crystal & space group & case & expt. & theory & remark & ionization potential (IP) [eV] \\
\hline
hexagonal ZnTiO$_3$ & - & (0001) surface plane, 9.2 Å film & - & GGA-PBEsol & - & 6.50 \\
InSbSe$_3$ & - & isolated sheet & - & r²SCAN+D3(BJ) & doubtful & 6.05 \\
Na3LiAgCl3Br2 & Imm2 & (100) surface, 6.0 Å film & - & HSE & - & 5.91 \\
SnGeTe2 & Cm & (010) surface, 8.6 Å film & - & optB86b-vdW & - & 4.60 \\
Sb4S3Se3 & Pmn21 & sheet, 2 layers & - & PBE0@PBE & - & 5.93 \\
WSeTe & - & neutral antisite selenium on the tellurium sublattice in a sheet, 36-atom cell & - & GGA-PBE & doubtful & 4.79 \\
Ge$_2$SiN$_4$ & P2$_1$/m, No. 11 & (010) surface plane, 4.6 Å film & - & HSE06@PBE & - & 6.84 \\
Li$_2$SiO$_3$ & Cmc2$_1$, No. 36 & (110) surface plane, 4.6 Å film & - & r²SCAN & - & 6.79 \\
HfZrO3Te & - & sheet & - & WC & doubtful & 5.20 \\
CrSBr & Pmmn, No. 59 & isolated sheet, 2 layers & - & DFT-LDA & - & 5.72 \\
chalcopyrite ZnSnP$_2$ & I$\bar{4}$2d, No. 122 & (110) surface plane, 4.0 Å film & ZnSnP2 (I-42d): ionisation energy = 5.2 eV & GGA-PBE & - & 5.33 \\
NaAg$_2$SbS$_4$ & I$\bar{4}$2m, No. 121 & (100) surface plane, 12.1 Å film & - & DFT-LDA & - & 5.63 \\
ordered In$_{0.5}$Ga$_{0.5}$P & P3m1, No. 156 & (11$\bar{2}$0) surface plane, 6.0 Å film & - & GGA-PBEsol & - & 5.55 \\
BiF$_3$ & Pnma, No. 62 & (010) surface plane, 3.6 Å film & - & HSE06@PBE & - & 9.32 \\
monoclinic GaAlO$_3$ & - & (001) surface plane, 16.8 Å film & - & HSE06@PBE & - & 8.40 \\
ordered GaSe$_{0.5}$S$_{0.5}$ & Cm, No. 8 & isolated sheet, 4 layers & - & PBE0@PBE & doubtful & 5.86 \\
zircon-type ZrSiO$_4$ & - & (110) surface plane, 7.0 Å film & - & HSE06@PBE & - & 9.02 \\
MgCd$_2$O$_3$ & P3m1, No. 156 & (11$\bar{2}$0) surface plane, 3.4 Å film & - & HSE06@PBE & - & 6.83 \\
SrCd$_2$Sb$_2$ & - & (11$\bar{2}$0)-oriented film, about 9 Å thick, with As for the outermost Sb & - & PBE+D3(BJ) & - & 3.70 \\
Rh$_2$S$_3$ & R$\bar{3}$c, No. 167 & (0001) surface plane, 7.9 Å film & - & GGA-PBEsol & - & 5.17 \\
Al$_6$Te$_2$SSe$_3$ & - & isolated sheet & - & GGA-PBE & doubtful & 5.65 \\
H$_2$NiO$_2$ & P$\bar{3}$m1, No. 164 & isolated sheet, 1 layer & - & rev-vdW-DF2 & - & 2.56 \\
Ga$_3$PAsSb & Imm2, No. 44 & (010) surface plane, 8.1 Å film & - & GGA-PBEsol & - & 4.66 \\
SnPS$_3$ & R$\bar{3}$, No. 148 & isolated sheet, 2 layers & - & r²SCAN+rVV10 & - & 5.89 \\
ordered Ga$_{0.4}$Al$_{0.6}$As & R3m, No. 160 & (11$\bar{2}$0) surface plane, 8.1 Å film & - & GGA-PBE & - & 5.19 \\
KSb$_2$ & C2/m, No. 12 & (010) surface plane, 8.4 Å film & - & GGA-PBE & - & 3.91 \\
pseudobrookite-type MgTi$_2$O$_5$ & - & (001) surface plane, 10.1 Å film & - & vdW-DF2 & - & 6.23 \\
rutile GeO$_2$ & - & (101) surface plane, 4.8 Å film & - & HSE06@PBE & - & 9.54 \\
SrCaTi$_2$O$_6$ & I$\bar{4}$2m, No. 121 & (100) surface plane, 5.5 Å film & - & r²SCAN & - & 5.85 \\
epsilon-GaTe & - & isolated sheet, 3 layers & GaTe (C2/m): ionisation energy = 4.95 eV & r²SCAN+D3(BJ) & - & 4.95 \\
Ga$_3$AsSb$_2$ & I$\bar{4}$m2, No. 119 & (100) surface plane, 8.4 Å film & - & HSE & - & 4.94 \\
Li$_2$ScBiS$_4$ & C2/m, No. 12 & (010) surface plane, 7.6 Å film & - & DFT-LDA & - & 5.58 \\